DFT results

At the DFT-PBEsol level, the lithium magnesium zirconium sulfide Li2MgZrS4 (P2/m) (remark: doubtful) shows a static dielectric constant of 29.3.

According to rVV10, the (100) facet of In3P2As (Pmn21) (10.5 Å thick film) has an ionization energy of 5.16 eV.

At the HISS+SOC level, the (100) facet of lead mercury sulfide Pb2HgS3 (C2/m) (12.0 Å thick film) shows a calculated band gap of 1.87 eV.

According to DFT-PBEsol, Pb replacing Ge (next to 2 Ge, 4 Mo and 5 Ti) in titanium molybdenum germanide Ti4Mo2Ge5 (C2/c) (1 of 20 replaced) has an energy of substitution of 2.21 eV.

At the DFT-HSE06 level, the (010) facet of strontium calcium selenide SrCa5Se6 (C2/m) (18.9 Å thick film) shows a surface energy γ of 0.86 J/m2.

According to DFT-PBEsol, La3Pd2NiSn3 intermetallic (P-62m) has a lowest q = 0 optical phonon frequency ν_opt (minus sign if imaginary) of 88.01 cm⁻¹.

According to DFT-r2SCAN, P replacing Ge (site 1 of 6) in SnGe3Si (Cm) (1 of 18 replaced) has a lattice constant a of 13.54 Å, a b lattice parameter of 4.140 Å, a unit-cell parameter c of 10.01 Å, an average distance from the dopant site to its 4 nearest neighbors of 2.504 Å and a ΔV_atom/V_atom of -0.103 %.

According to rev-vdW-DF2, a two-dimensional crystal of TiGeTe6 (C2/m) (1 monolayer) has a reciprocal of the direction-averaged inverse hole effective mass of 0.142 m₀.

At the MEAM (force field) level, the (100) surface of Pd2Al (Pnma) (8.1 Å film) shows a surface energy γ of 1.55 J/m2.

At the DFT-r2SCAN level, the (101) facet of Co8Sn intermetallic (I4/mmm) (9.7 Å thick film) shows a net spin moment of 1.63 μB/atom.

According to TASK, the (110) facet of RbPS3 (Immm) (5.4 Å thick film) has a conduction band minimum below the vacuum level of 2.50 eV.

In the lab, CsNiI3 (P63/mmc) shows a volume of 36.41 Å³/atom (100 K, diffraction). According to DFT-PBEsol, the cesium nickel iodide CsNiI3 (P63/mmc) (remark: not the ground state) has a volume of 35.8 Å^3/atom.

At the PBEsol+DMFT level, the hafnium titanium tin sulfide HfTiSnS6 (P3m1) shows a largest long-lived d-shell local moment in the paramagnetic state of 0.000 μB and a maximum equal-time d-shell moment of 1.417 μB.

According to DFT-PBEsol, Zr replacing La in barium lanthanum ruthenium oxide Ba2LaRuO6 (P-1) (1 of 4 replaced) (remark: not the ground state) has a calculated energy gap between occupied and unoccupied states of 0.000 eV.

According to MACE-MPA-0 (machine-learned potential), Al replacing Si (next to 9 Si, 4 Ti and 1 W) in titanium tungsten silicide Ti3WSi8 (C222) (1 of 16 replaced) has an energy of substitution of 0.37 eV.

At the DFT-PBEsol level, RhPt8Pd2 intermetallic (C2/m) shows a Debye temperature derived from elastic moduli of 275.0 K.